Calculated properties

Ba3ZnP2S (No. 123), under 1.5 GPa pressure by PBE -> volume 32.6 Å³ per atom
4H-germanium by PBE (remark: without LO-TO splitting) -> highest zone-center phonon frequency 279 cm⁻¹ [measured: Ge (diamond, Fd-3m): highest zone-centre phonon = 300.7 cm⁻¹ (single crystal, 298 K, Raman scattering)]
WO3 (P-421m) by RPBE -> computed smallest direct gap 1.237 eV [measured: WO3 (P21/c): smallest direct gap = 3.5 eV (direct optical gap, photoelectrochemical)]
ZrW3Si2Ge2 (Pmm2), on the lattice of ZrTi3Si2Ge2 by r2SCAN -> density of states within about 0.2 eV of the Fermi level 0.648 states/eV per atom
Na2Mg5Sn3 (No. 139) by TPSS -> density of states within about 0.2 eV of the Fermi level 0.326 states/eV per atom
AlB2P2Sb (No. 156) by PBE -> bulk modulus 101 GPa
Sr2HfRuO6 (No. 123), +3% (110) biaxial strain by optB88-vdW -> density of states within about 0.2 eV of the Fermi level 0.252 states/eV per atom, spin polarisation near the Fermi level -70.90 %, largest spin moment on one atom 1.337 μB
Hf2TiCN2 (Imm2), +2.25% biaxial strain in the (001) plane, other dimensions held by r2SCAN -> density of states within about 0.2 eV of the Fermi level 0.324 states/eV per atom, energy relative to the unstrained cell 22.02 meV/atom, mean in-plane stress, positive in tension 13.62 GPa
Cs2LiSbI6 (Fm-3m), -0.75% biaxial strain in the (001) plane by r2SCAN -> volume 42.9 Å³ per atom
BaMgSe2O7 (Ama2), on the lattice of BaMgTe2O7 by PBE (remark: doubtful: the gap is so narrow that the bands may be crossed or inverted) -> computed band gap 0.08 eV
Na3BrI2 (No. 164), +1% (0001) biaxial strain by PBE -> energy relative to the unstrained cell 0.330 meV/atom, mean in-plane stress, positive in tension 0.283 GPa
layered hexagonal aluminum nitride (No. 194) by r2SCAN -> volume 9.7 Å³ per atom [measured: AlN (P63mc): volume = 10.43 Å³/atom (diffraction)]
ordered Hf0.5Zr0.5S2 (No. 12) by PBE (remark: doubtful) -> mean electron effective mass 0.56 electron masses
rutile GeO2 (P42/mnm), +2.25% shear strain between [110] and [001] by PBE -> computed smallest direct gap 1.658 eV [measured: unstrained GeO2 (rutile, P42/mnm): optical gap = 5.35 eV (direct-allowed transition)]
VNb2TaO8 (No. 10) by LDA -> net magnetic moment 0.20 μB per atom
C15 TaCo2, +2.4% [001] uniaxial strain by CHGNet 0.3.0 (machine-learned potential) -> volume 12.8 Å³ per atom [measured: unstrained TaCo2 (Fd-3m): volume = 12.59 Å³/atom (diffraction)]
MnCoNi6 (No. 123) by PET-OMat-S (machine-learned potential) -> formation energy -0.05 eV per atom
anatase-type zirconia (No. 141), -0.75% [001] uniaxial strain by PBEsol -> volume 14.2 Å³ per atom [measured: unstrained ZrO2 (P21/c): volume = 11.74 Å³/atom (diffraction)]
MgZn3Cd2O6 (No. 8), -2% (100) biaxial strain by SevenNet-l3i5 (machine-learned potential) -> volume 13.5 Å³ per atom
PbSnTe2 (No. 123), +0.75% [100] uniaxial strain by PET-MAD-S 1.6 (machine-learned potential) (remark: without LO-TO splitting) -> highest zone-center phonon frequency 68 cm⁻¹ [measured: unstrained Pb0.5Sn0.5Te (alloy, cubic rocksalt, Fm-3m): highest zone-centre phonon = 41.13 cm⁻¹ (300 K, inelastic neutron scattering)]
BN (Fmm2) by r2SCAN (remark: doubtful: it includes the strain energy of another functional's geometry) -> energy relative to the R3m structure 1.27 meV/atom
LiCaFeF6 (No. 163) by PBE+U -> formation energy -3.34 eV per atom
InSc5GaN7 (No. 8) by LDA -> mean electron effective mass 0.40 electron masses
Zn3SeTe2 (No. 21) by PBEsol -> hole mass (harmonic mean over directions) 0.190 m_e, energy relative to the I-4m2 order -0.493 meV/atom